When a neutral missing germanium atom (site 1 of 2) in Ge5SiN8 (I-4) (28-atom cell) is calculated with GGA-PBE, the total magnetic moment per cell is 4 μ_B and the maximum spin magnetic moment on a single atom is 0.787 μ_B.

We ran GGA-PBEsol on GaInP2 (P3m1) and found that its calculated band gap is 0.61 eV. Experiment gives GaInP2 (phase not stated) a band gap of 1.8 eV.

When nickel disilicide (NiSi2) (Fm-3m) is calculated with DFT-LDA, the N(E) within ~0.2 eV of EF is 0.296 states/eV per atom and the Fermi-surface average of vF is 6.829 10⁵ m/s.

When Ge substituting for P (site 2 of 2) in Na3BP2 (P21/c) (1 in 8) is calculated with vdW-DF-cx, the substitution energy is 1.93 eV.

We ran GGA-PBEsol on Sr3P4 (Fdd2) and found that its calculated band gap is 0.81 eV.

When CaH4CdO4 (P2/m) is calculated with PBE+D3(BJ) (remark: without LO-TO splitting), the top zone-centre optical mode is 3709 cm⁻¹.

When CoPtLu2Sb2 (R3m) is calculated with GGA-PBEsol, the N(E) within ~0.4 eV of EF is 0.608 states/eV per atom.

We ran r²SCAN on a (11-20)-oriented Ge4Si3C surface (P3m1) (3.7 Å film) and found that its IP is 5.02 eV.

When ZnNiAs2Te2 (Pmn21) is calculated with PET-OMat-S (machine-learned potential) (remark: doubtful: it relaxed to a cell whose proportions differ from the given one's by over 8%), the average volume per atom is 26.1 Å^3/atom.

We ran r²SCAN on a (11-20)-oriented Al6ThLu surface (P-6m2) (9.4 Å film) and found that its N(E) within ~0.2 eV of EF is 0.486 states/eV per atom.

We ran WC on zinc-blende CdSe (F-43m) and found that its calculated band gap is 0.39 eV. Experiment gives it a band gap of 1.7 eV (zincblende, 300 K).

When a neutral gallium-on-antimony antisite in zinc-blende gallium antimonide (32-atom cell, Ga-rich) is calculated with GGA-PBE (remark: doubtful), the formation energy is 0.48 eV.

When a neutral germanium-on-tantalum antisite in A15 Ta3Ge (32-atom cell, Ta-rich) is calculated with GGA-PBE, the formation energy is 0.69 eV.

We ran GGA-PBE on L11 CuNi and found that its average volume per atom is 11.4 Å^3/atom.

When a neutral Ge vacancy in Mg2SnGeO6 (R3) (40-atom cell) is calculated with GGA-PBE, the total magnetic moment per cell is 4 μ_B and the maximum spin magnetic moment on a single atom is 0.544 μ_B.

When a neutral arsenic-on-zinc antisite (4-fold site) in Zn4MgCaAs4 (P-1) (30-atom cell, from the pure elements) is calculated with MACE-MPA-0 (machine-learned potential), the formation energy is 1.52 eV.

When Nb2TaN3 (P-6m2) is calculated with r²SCAN, the a is 2.947 Å and the lattice constant c is 8.641 Å.

We ran PET-OMAD-S (machine-learned potential) on La substituting for Hf (site 2 of 4) in Hf2SSeTe2 (P3m1) (1 in 12) (remark: doubtful: it includes the strain energy of another functional's geometry) and found that its substitution energy is 0.71 eV.

We ran GGA-PBE on a (001)-oriented Pb4Pt surface (Ccce) (10.0 Å film) and found that its calculated band gap is 0.00 eV. When bulk Pb4Pt (P4/nbm) is measured, the band gap is 0 eV (a metal, no gap).

We ran PET-OMAD-S (machine-learned potential) on Mo2ZrN3 (P6322) and found that its average volume per atom is 10.5 Å^3/atom.

When a neutral missing indium atom (site 2 of 4) in AlIn2N3 (P3m1) (36-atom cell) is calculated with GGA-PBE, the average outward movement of the atoms coordinating the defect site is 0.154 Å and the displacement d_max of the most displaced host atom is 0.250 Å.

We ran r²SCAN on the (010) surface of Hf4CN3 (C2/m) (6.4 Å film) and found that its γ_surf is 3.28 J m-2.

We ran r²SCAN on a (001)-oriented AlZr2N3 surface (I4/mmm) (20.0 Å film) and found that its workfunction is 2.65 eV.

When AlB2P3 (P3m1) is calculated with HSEsol, the calculated Eg^dir is 2.232 eV.